Simulation summary

* HfNbO8Zr2 (#25): PET-OMat-S (machine-learned potential) volume per atom 11.3 A^3/atom
* ordered In$_{0.25}$Ga$_{0.75}$N (Cm, No. 8), biaxially strained by -1.5% in the (100) plane: DFT (LDA) volume per atom 11.8 A^3/atom
* barium monogermanide (P6$_3$/mmc, No. 194), initial structure: wurtzite: DFT (r2SCAN) volume per atom 49.1 A^3/atom [observed: BaGe (Cmcm): volume 32.45 Å³/atom (diffraction)]
* HfO$_4$V (P2$_1$2$_1$2, No. 18): PET-OMat-S (machine-learned potential) lowest ω$_{opt}$(Γ) (< 0 if imaginary) -419.2 cm-1
* ordered Hg$_{0.5}$Zn$_{0.5}$Se (P3m1, No. 156), biaxially strained by -0.8% in the (10$\bar{1}$0) plane: Stillinger-Weber (force field) E$_{strain}$ 0.970 meV/atom, mean biaxial stress (tension positive) -0.753 GPa
* 3C-aluminium nitride, +2.4% [111] uniaxial strain: MEAM (force field) volume per atom 10.5 A^3/atom [observed: unstrained AlN (P63mc): volume 10.43 Å³/atom (diffraction)]
* CaGaPtZn (R3m, No. 160), lattice parameters set to SrPtZnGa values: DFT-PBEsol D(E) averaged from about 0.2 eV below to about 0.2 eV above E$_F$ 0.471 states/eV per atom, Fermi-surface average of v$_F$ 5.935 10⁵ m/s
* hafnium(IV) telluride (P$\bar{3}$m1, No. 164), +1.2% [0001] uniaxial strain: DFT (r2SCAN) D(E) averaged from about 0.2 eV below to about 0.2 eV above E$_F$ 0.228 states/eV per atom, Fermi-surface average of v$_F$ 4.762 10⁵ m/s
* GeHf$_3$O$_8$ (P2/m, No. 10), at 3 GPa: DFT-PBEsol calculated energy gap 2.42 eV
* Li$_2$Ni$_3$O$_8$Re (R$\bar{3}$m, No. 166): DFT (r2SCAN) net magnetic moment μ 0.36 μB per atom
* BiSbSe$_4$Sn, isolated sheet: DFT-PBE (remark: doubtful) ionisation energy 5.52 eV
* LuNi$_5$ (P6/mmm, No. 191), biaxially strained by +1.2% in the (11$\bar{2}$0) plane: WC net magnetic moment μ 0.25 μB per atom
* TiZrS4 (R-3m), at 10 GPa: TPSS D(E) averaged from about 0.4 eV below to about 0.4 eV above E$_F$ 0.372 states/eV per atom
* K$_2$Mn$_4$O$_7$Zn$_2$ (P4$_2$/mnm, No. 136): PBE+U volume per atom 14.6 A^3/atom
* CrSnTe$_3$, isolated sheet: RPBE electron affinity χ 4.46 eV
* ordered Ge$_{0.25}$Si$_{0.75}$O$_2$ (C2, No. 5), biaxially strained by +2.4% in the (001) plane, cell otherwise fixed: DFT (r2SCAN) average nearest-neighbor distance 1.625 angstrom, shortest O nearest-neighbour distance 1.611 angstrom, longest O bond length in the first coordination shell 1.740 angstrom
* AuGaTe2 (P3m1), +1% biaxial strain in the (0001) plane: DFT (LDA) (remark: doubtful) Fermi-surface average of v$_F$ 3.673 10⁵ m/s
* cubic perovskite SrCoO3 (Pm-3m): DFT-PBEsol ΔH$_f$ -1.83 eV atom⁻¹
* MnSO3F (P21/c): DFT (r2SCAN) net magnetic moment μ 0.67 μB per atom
* AuSi$_3$Sr (I4mm, No. 107): PET-OMAD-S (machine-learned potential) lowest ω$_{opt}$(Γ) (< 0 if imaginary) 99.48 cm-1
* SnGe2SiO8 (C2/m), +1% biaxial strain in the (001) plane: rigid-ion Morse (force field) E$_{strain}$ 2.904 meV/atom, mean biaxial stress (tension positive) 4.714 GPa
* vanadium(V) sulfide (Cmmm, No. 65), at 0.5 GPa: DFT-PBE volume per atom 21.8 A^3/atom
* copper(I) gallium oxide (Cmc2$_1$, No. 36): DFT-PBE (remark: doubtful) D(E) averaged from about 0.2 eV below to about 0.2 eV above E$_F$ 0.105 states/eV per atom
* Pb3ZrNb2O9 (P4mm), +0.8% uniaxial strain along [001]: MACE-MPA-0 (machine-learned potential) volume per atom 14.5 A^3/atom